First-principles data

According to LDA, AlN in F-43m has a modulus of rigidity (Hill average) of 119.3 GPa, a polycrystalline Young's modulus (Hill) of 301.1 GPa, a stiffness matrix element C11 of 297.7 GPa, a stiffness matrix element C12 of 167.7 GPa, a stiffness matrix element C44 of 179.0 GPa and an ω_max(Γ) of the simulation cell of 719.4 cm-1. Experimentally, AlN (P63mc) has a shear modulus of 130 GPa (polycrystal, ultrasonic) and a Young's modulus of 308 GPa (ceramic, 298 K, dense). According to PET-OMAD-S (machine-learned potential), ScRh3B in Pm-3m has a modulus of rigidity (Hill average) of 93.84 GPa, a polycrystalline Young's modulus (Hill) of 243.6 GPa, a stiffness matrix element C11 of 380.7 GPa, a stiffness matrix element C12 of 110.8 GPa, a stiffness matrix element C44 of 73.33 GPa and a ν_H of 0.298. At the PBEsol level, zircon-type YAsO4 shows a modulus of rigidity (Hill average) of 56.64 GPa, a polycrystalline Young's modulus (Hill) of 149.3 GPa, a stiffness matrix element C11 of 240.3 GPa, a stiffness matrix element C12 of 43.40 GPa and a stiffness matrix element C13 of 93.35 GPa. At the PBEsol level, SrPb3Se4 in #221 shows a modulus of rigidity (Hill average) of 27.30 GPa, a polycrystalline Young's modulus (Hill) of 69.55 GPa, an ω_max(Γ) of the simulation cell of 158.0 cm-1, a ν_H of 0.274, a polycrystalline longitudinal sound velocity of 3.442 km/s and a polycrystalline transverse sound velocity of 1.921 km/s. According to LDA, MgO in Fm-3m has a modulus of rigidity (Hill average) of 136.2 GPa, a polycrystalline Young's modulus (Hill) of 323.5 GPa, a stiffness matrix element C11 of 326.0 GPa, a stiffness matrix element C12 of 95.72 GPa and a stiffness matrix element C44 of 152.4 GPa. As measured, it has a shear modulus of 130 GPa (periclase, 298 K), a Young's modulus of 310 GPa (at room temperature, on a single crystal), a C11 of 294 GPa (periclase, single crystal, 298 K, adiabatic), a C12 of 95.4 GPa (single crystal, 298 K) and a C44 of 148 GPa (single crystal, 298 K, adiabatic). According to PBEsol, Zn2SeTe in #115 (biaxial ε_∥ = -1.2%, (001) plane) has a modulus of rigidity (Hill average) of 25.91 GPa, a polycrystalline Young's modulus (Hill) of 67.99 GPa, a stiffness matrix element C11 of 103.1 GPa, a stiffness matrix element C12 of 29.28 GPa and a stiffness matrix element C13 of 48.29 GPa. At the PET-OMAD-S (machine-learned potential) level, B2 RhAl in Pm-3m shows a modulus of rigidity (Hill average) of 99.10 GPa, a polycrystalline Young's modulus (Hill) of 253.3 GPa, a stiffness matrix element C11 of 299.4 GPa, a stiffness matrix element C12 of 135.8 GPa, a stiffness matrix element C44 of 112.7 GPa and a ν_H of 0.278. At the PET-OMat-S (machine-learned potential) level, RuNiSi2 in #123 shows a modulus of rigidity (Hill average) of 65.86 GPa, a polycrystalline Young's modulus (Hill) of 178.7 GPa, a stiffness matrix element C11 of 298.6 GPa, a stiffness matrix element C12 of 141.9 GPa, a stiffness matrix element C13 of 173.9 GPa and a stiffness matrix element C33 of 302.3 GPa. At the PBEsol level, rock-salt CaSe in Fm-3m (+3% uniaxial strain along [001]) shows a modulus of rigidity (Hill average) of 33.23 GPa, a polycrystalline Young's modulus (Hill) of 80.85 GPa, an E_strained − E_unstrained of 6.721 meV atom⁻¹, a σ_uniaxial (tensile > 0) of 2.863 GPa and a ν_H of 0.217. According to LDA, L10 PdAu has a modulus of rigidity (Hill average) of 54.34 GPa, a polycrystalline Young's modulus (Hill) of 150.2 GPa, an ω_max(Γ) of the simulation cell of 201.4 cm-1, an alloy formation energy referenced to the Fm-3m phases of palladium and gold of -77.33 meV atom⁻¹, a ν_H of 0.382 and a polycrystalline longitudinal sound velocity of 4.163 km/s. According to PBE, CuAu-ordered InGaSb2 in #115 has a modulus of rigidity (Hill average) of 22.38 GPa, a polycrystalline Young's modulus (Hill) of 56.79 GPa, an energy of mixing ΔE_mix (reference states: GaSb and InSb, both in space group F-43m) of 14.14 meV atom⁻¹, a ν_H of 0.269, a polycrystalline longitudinal sound velocity of 3.628 km/s and a polycrystalline transverse sound velocity of 2.040 km/s. According to PET-OMAD-S (machine-learned potential), ScBi in #225 (fixed ScSb cell) has a modulus of rigidity (Hill average) of 40.28 GPa, a polycrystalline Young's modulus (Hill) of 104.0 GPa, a stiffness matrix element C11 of 201.7 GPa, a stiffness matrix element C12 of 23.13 GPa, a stiffness matrix element C44 of 22.09 GPa and a ν_H of 0.290. According to MACE-MPA-0 (machine-learned potential), TiAl2Ru3 in P4/mmm has a modulus of rigidity (Hill average) of 117.6 GPa, a polycrystalline Young's modulus (Hill) of 296.0 GPa, a stiffness matrix element C11 of 386.3 GPa, a stiffness matrix element C12 of 123.5 GPa, a stiffness matrix element C13 of 104.0 GPa and a stiffness matrix element C33 of 401.5 GPa. At the PBE level, CdO in Fm-3m shows a modulus of rigidity (Hill average) of 43.40 GPa, a polycrystalline Young's modulus (Hill) of 116.9 GPa, a stiffness matrix element C11 of 179.3 GPa, a stiffness matrix element C12 of 100.9 GPa, a stiffness matrix element C44 of 46.47 GPa and a ν_H of 0.347. At the PET-OMAD-S (machine-learned potential) level, SrRh2P2 in #139 shows a modulus of rigidity (Hill average) of 36.65 GPa, a polycrystalline Young's modulus (Hill) of 95.69 GPa, a stiffness matrix element C11 of 181.5 GPa, a stiffness matrix element C12 of 83.18 GPa, a stiffness matrix element C13 of 49.51 GPa and a stiffness matrix element C33 of 83.94 GPa. According to PBEsol, fergusonite YNbO4 has a modulus of rigidity (Hill average) of 68.48 GPa, a polycrystalline Young's modulus (Hill) of 179.0 GPa, an ω_max(Γ) of the simulation cell of 800.6 cm-1, a ν_H of 0.307, a polycrystalline longitudinal sound velocity of 6.608 km/s and a polycrystalline transverse sound velocity of 3.485 km/s. At the PBEsol level, KLuS2 in #166 shows a modulus of rigidity (Hill average) of 32.31 GPa, a polycrystalline Young's modulus (Hill) of 79.52 GPa, a stiffness matrix element C11 of 101.1 GPa, a stiffness matrix element C12 of 25.41 GPa and a stiffness matrix element C13 of 26.43 GPa. At the PBEsol level, AlH3 in #167 shows a modulus of rigidity (Hill average) of 47.31 GPa, a polycrystalline Young's modulus (Hill) of 99.90 GPa, a stiffness matrix element C11 of 86.80 GPa, a stiffness matrix element C12 of -9.53 GPa and a stiffness matrix element C13 of 19.25 GPa. According to PET-OMAD-S (machine-learned potential), BaAlSiH in #8 has a modulus of rigidity (Hill average) of 36.86 GPa, a polycrystalline Young's modulus (Hill) of 88.44 GPa, an ω_max(Γ) of the simulation cell of 1216 cm-1, a ν_H of 0.200, a polycrystalline longitudinal sound velocity of 4.991 km/s and a polycrystalline transverse sound velocity of 3.057 km/s. At the PET-OMAD-S (machine-learned potential) level, SrSn2Si2 in #164 shows a modulus of rigidity (Hill average) of 26.58 GPa, a polycrystalline Young's modulus (Hill) of 66.67 GPa, a stiffness matrix element C11 of 81.95 GPa, a stiffness matrix element C12 of 44.30 GPa, a stiffness matrix element C13 of 24.24 GPa and a stiffness matrix element C33 of 65.67 GPa. According to PBEsol, MgZnO2 in #160 (biaxial ε_∥ = +0.75%, (0001) plane) has a modulus of rigidity (Hill average) of 42.86 GPa, a polycrystalline Young's modulus (Hill) of 115.6 GPa, a stiffness matrix element C11 of 209.2 GPa, a stiffness matrix element C12 of 99.45 GPa and a stiffness matrix element C13 of 79.85 GPa. According to PET-OMAD-S (machine-learned potential), LiInO2 in #141 has a modulus of rigidity (Hill average) of 65.17 GPa, a polycrystalline Young's modulus (Hill) of 164.3 GPa, a stiffness matrix element C11 of 230.2 GPa, a stiffness matrix element C12 of 107.4 GPa, a stiffness matrix element C13 of 76.24 GPa and a stiffness matrix element C33 of 120.4 GPa. At the PBEsol level, In2NP in P-4m2 shows a modulus of rigidity (Hill average) of 35.50 GPa, a polycrystalline Young's modulus (Hill) of 94.26 GPa, a stiffness matrix element C11 of 151.9 GPa, a stiffness matrix element C12 of 49.81 GPa, a stiffness matrix element C13 of 75.24 GPa and a stiffness matrix element C33 of 117.4 GPa. At the PBEsol level, ZnTe shows a modulus of rigidity (Hill average) of 24.47 GPa, a polycrystalline Young's modulus (Hill) of 63.31 GPa, a stiffness matrix element C11 of 72.22 GPa, a stiffness matrix element C12 of 40.46 GPa, a stiffness matrix element C44 of 32.71 GPa and a ν_H of 0.293. Experimentally, it has a shear modulus of 23 GPa (polycrystal, 298 K), a Young's modulus of 61.1 GPa, a C11 of 71.3 GPa (cubic), a C12 of 40.9 GPa (cubic), a C44 of 31.15 GPa (cubic, single crystal, 298 K, constant E) and a Poisson's ratio of 0.3 (isotropic average of measured elastic constants).